compound, space group, case, functional, remark, average volume per atom [Å³/atom], experiment
AlAsBiIn, "Pmm2, orthorhombic", -, DFT (PBE), -, 31.1, -
gallium nitride, "P6₃/mmc, hexagonal", -, rev-vdW-DF2, -, 15.8, GaN (P63mc): volume 11.52 Å³/atom (diffraction)
Al₄Sr, "I4/mmm, tetragonal", -, DFT (PBEsol), -, 21.8, -
titanium orthosilicate, "Pmma, orthorhombic", -, DFT (PBE), -, 20.8, -
triiron silicide, "Pm3̄m, cubic", -, LAK, doubtful, 12.3, Fe3Si (Fm-3m): volume 11.34 Å³/atom (diffraction)
InLa₂LuO₆, "R3, rhombohedral", -, PBE+rVV10L, -, 15.5, -
FeRu, Pm-3m, -, DFT (PBEsol), -, 12.5, -
cuprous oxide, "Pn3̄m, cubic", "(111) biaxial strain, ε = -1.2%", rigid-ion Morse (force field), -, 12.9, unstrained Cu2O (Pn-3m): volume 12.96 Å³/atom (diffraction)
orthorhombic zinc germanium nitride, "Pna2₁, orthorhombic", "(010) biaxial strain, ε = +1.2%", DFT (PBE), -, 11.9, unstrained ZnGeN2 (Pna21): volume 11.40 Å³/atom (diffraction)
SiTa, "P6₃/mmc, hexagonal", under 4.5 GPa pressure, optB88-vdW, -, 20.3, -
HfZrMo4N6, R3, -1.6% biaxial strain in the (0001) plane, PET-OMat-S (machine-learned potential), -, 10.5, -
Co₃NiSi₈, "C2/m, monoclinic", "(001) biaxial strain, ε = -1%", GFN1-xTB (tight binding), -, 13.8, -
TiTaSi2, Pmmm, -, PW91, -, 15.3, -
AgAl₄, "P6̄m2, hexagonal", "(112̄0) biaxial strain, ε = +2%", PET-MAD-S 1.6 (machine-learned potential), -, 16.6, -
BaTiO3, I4/m, -1% biaxial strain in the (001) plane, r2SCAN meta-GGA, -, 15.1, unstrained BaTiO3 (R3m): volume 12.84 Å³/atom (diffraction)
MgSnO3, R3c, at 5 GPa, PET-MAD-S 1.6 (machine-learned potential), -, 10.8, -
CoInPrSn₃, "Cmmm, orthorhombic", -, DFT (PBE), -, 24.5, -
AlInP₂, "P4̄m2, tetragonal", [001] axis strained uniaxially by +0.5%, SevenNet-0 (machine-learned potential), -, 23.5, -
Mg₂O₃Zn, "Pmmm, orthorhombic", under 4.5 GPa pressure, vdW-DF-C09, -, 9.4, -
LaRh3, R-3m, at 9 GPa, DFT (PBEsol), -, 16.8, LaRh3 (R-3m) at ambient pressure: volume 18.06 Å³/atom (diffraction)
B₈Co₃Dy₇, "P6/mmm, hexagonal", -, DFT (PBE), -, 14.6, -
Bi₂NbO₆, "Pbca, orthorhombic", under 5 GPa pressure, r2SCAN meta-GGA, -, 12.8, "Bi2NbO6 (Pbca) at ambient pressure: volume 13.63 Å³/atom (295 K, diffraction)"
K₂O₆SbTa, "Fm3̄m, cubic", under 9 GPa pressure, MACE-MPA-0 (machine-learned potential), -, 12.4, -
wurtzite zinc oxide, -, -, MACE-MPA-0+D3(BJ) (machine-learned potential), -, 12.2, "volume 11.90 Å³/atom (298 K, diffraction)"